Q: What does HSE06@PBE give for Na3LiS4 (space group P-3m1) (+2.4% biaxial strain in the (0001) plane, other dimensions held)?
A: The computed electronic band gap is 2.5 eV.

Task: estimate the DFT-PBEsol result for tetragonal RbGeBr2I (space group P4/mmm, tetragonal) (at 8 GPa).
Answer: computed electronic band gap 0.0 eV

As measured, BaSnO3 (cubic perovskite, Pm-3m) has a highest zone-centre phonon of 723 cm⁻¹ (single crystal, LO3 mode, flux-grown, far-IR spectroscopy).
Task: estimate the DFT-PBEsol result for cubic BaSnO3 (space group Pm-3m) (+1.5% uniaxial strain along [110]) (remark: without LO-TO splitting).
Answer: top zone-centre optical mode 619 cm-1

Q: What does PET-OMat-S (machine-learned potential) give for tetragonal AuCuSb (space group P4/nmm, tetragonal)?
A: The c44 is 26.21 GPa.

Task: estimate the DFT (LDA) result for monoclinic Ga3Al3N2P4 (space group Cm, monoclinic).
Answer: a 13.33 Å, length of lattice vector b 3.602 Å, lattice constant c 8.618 Å, theoretical density 3.693 g/cm³, mean nearest-neighbor separation 2.093 Å and angle β between the conventional lattice vectors a and c 106.2 deg

Q: What does DFT-PBE give for tetragonal LuNbO4 (space group P-4m2, tetragonal)?
A: The cell volume per atom is 12 Å³ per atom.

Q: What does revPBE give for Pd?
A: The D(E) averaged from about 0.2 eV below to about 0.2 eV above EF is 2.244 states/eV per atom and the Fermi velocity averaged over the Fermi surface is 2.744 10⁵ m/s.

Q: What does DFT (r2SCAN) give for trigonal LiPtGaCl6 (space group P-31c, trigonal) (remark: doubtful: a missing or small moment may come from starting with too little spin, or none)?
A: The D(E) averaged from about 0.4 eV below to about 0.4 eV above EF is 0.448 states/eV per atom.

Task: estimate the DFT-PBEsol result for trigonal W2MoCrN4 (space group P-3m1, trigonal) (uniaxial [0001] strain of -2%) (remark: doubtful).
Answer: ΔE vs. the undeformed cell 8.447 meV atom⁻¹ and σ_uniaxial (tensile > 0) -14.45 GPa

Q: What does DFT-PBEsol give for orthorhombic InGaSeTe (space group Ima2, orthorhombic) (-1.2% equibiaxial strain in (001))?
A: The ΔE vs. the undeformed cell is 1.611 meV atom⁻¹ and the mean in-plane stress σ∥ (positive = tensile) is -0.759 GPa.

Task: estimate the MACE-MPA-0 (machine-learned potential) result for L10 PdPt.
Answer: relative energy vs. R-3m ordering 9.435 meV atom⁻¹

Q: What does LAK give for lanarkite (Pb2SO5)?
A: The electron effective mass is 0.59 m_e.

Q: What does DFT (r2SCAN) give for Na2AgNiF6 (space group P21/c)?
A: The max. atomic spin moment ms is 1.730 μB.

When YPt2 (Fd-3m) is measured, the volume is 18.12 Å³/atom (diffraction).
Q: What does PET-MAD-S 1.6 (machine-learned potential) give for MgCu2-type YPt2?
A: The cell volume per atom is 19 Å³ per atom.

In the lab, Al0.25Ga0.25In0.5P (alloy, F-43m) shows a band gap of 2.25 eV (disordered alloy, at direct-indirect crossover composition).
Task: estimate the hybrid DFT (HSE06) result for triclinic In2GaAlP4 (space group P1, triclinic) (ordered P1 structure with 50% unlike-atom pairs).
Answer: computed electronic band gap 2.0 eV

Q: What does DFT-PBEsol give for cubic ZrPtGe (space group F-43m, cubic)?
A: The formation enthalpy is -1.0 eV/atom.

When Sb2Te3 (R-3m) at ambient pressure is measured, the volume is 31.24 Å³/atom (diffraction).
Q: What does PBE+D3(BJ) give for beta-Sb2Te3 (space group C2/m) (at 1 GPa)?
A: The cell volume per atom is 30 Å³ per atom.

Task: estimate the PBE+D3(BJ) result for monoclinic HfZrSe4 (space group C2/m, monoclinic) (applied [010]–[001] shear of +6.75%).
Answer: lowest q = 0 optical phonon frequency ν_opt (minus sign if imaginary) 56.79 cm-1

Measurements on unstrained GdPd3 (cubic AuCu3 type, Pm-3m) find a saturation moment per atom of 1.75 μB (1.8 K, isothermal magnetisation).
Q: What does DFT-PBEsol give for cubic GdPd3 (space group Pm-3m, cubic) (-0.8% equibiaxial strain in (110))?
A: The net spin moment is 1.8 μB per atom.

Task: estimate the DFT-PBEsol result for orthorhombic Mn2Fe5Co (space group Amm2, orthorhombic).
Answer: cell volume per atom 11 Å³ per atom

Task: estimate the DFT (r2SCAN) result for orthorhombic NaLaZr2O6 (space group Cmmm, orthorhombic).
Answer: cell volume per atom 14 Å³ per atom

Measurements on NbN (P-6m2) find a = 2.94, c = 2.79 Å (diffraction). Measurements on NbN (NaCl type, Fm-3m) find a density of 8.4 g/cm³.
Task: estimate the DFT (LDA) result for WC-type NbN (space group P-6m2, hexagonal).
Answer: theoretical density 8.459 g/cm³, mean nearest-neighbor separation 2.205 Å, a 2.921 Å, lattice constant c 2.841 Å and shortest interatomic distance involving Nb 2.205 Å

Task: estimate the DFT-PBE result for orthorhombic HfTaTi6Si8 (space group Pmm2, orthorhombic).
Answer: cell volume per atom 15 Å³ per atom

In the lab, unstrained CsAlO2 (Fd-3m) shows a volume of 16.60 Å³/atom (diffraction).
Task: estimate the DFT-PBEsol result for cubic CsAlO2 (space group Fd-3m, cubic) (+1% equibiaxial strain in (001)).
Answer: cell volume per atom 17 Å³ per atom

Task: estimate the PBE+U result for EuPd4B4 (space group P42/n).
Answer: formation enthalpy -0.2 eV/atom

Q: What does DFT-PBE give for rhombohedral CaSc2NbO6 (space group R32, rhombohedral) (at 6 GPa)?
A: The volume change is -4.898 %.

Task: estimate the rSCAN result for monoclinic InS (space group C2/m, monoclinic).
Answer: hole eff. mass (directional harmonic avg.) 0.325 m_e

Task: estimate the DFT (r2SCAN) result for Li3Ag (space group Fm-3m) (+2.4% biaxial strain in the (001) plane).
Answer: D(E) averaged from about 0.2 eV below to about 0.2 eV above EF 0.339 states/eV per atom, Fermi velocity averaged over the Fermi surface 8.451 10⁵ m/s, ΔE vs. the undeformed cell 0.789 meV atom⁻¹ and mean in-plane stress σ∥ (positive = tensile) 0.276 GPa

Q: What does DFT-PBEsol give for tetragonal Sr2HfTiO6 (space group P4/mmm, tetragonal) (-2.4% equibiaxial strain in (001)) (remark: doubtful)?
A: The ΔE vs. the undeformed cell is 20.95 meV atom⁻¹.

Q: What does DFT-PBE give for tetragonal NaTmO2 (space group I41/amd, tetragonal) (-3% equibiaxial strain in (001))?
A: The ε⊥ (normal to the (001) plane) is 3.900 %.

Q: What does DFT-PBE give for NaAg2SbS4 (space group I-42m)?
A: The computed electronic band gap is 0.7 eV.

Q: What does DFT-PBEsol give for tetragonal Ca2TiSnO6 (space group P4/mmm, tetragonal)?
A: The cell volume per atom is 12 Å³ per atom.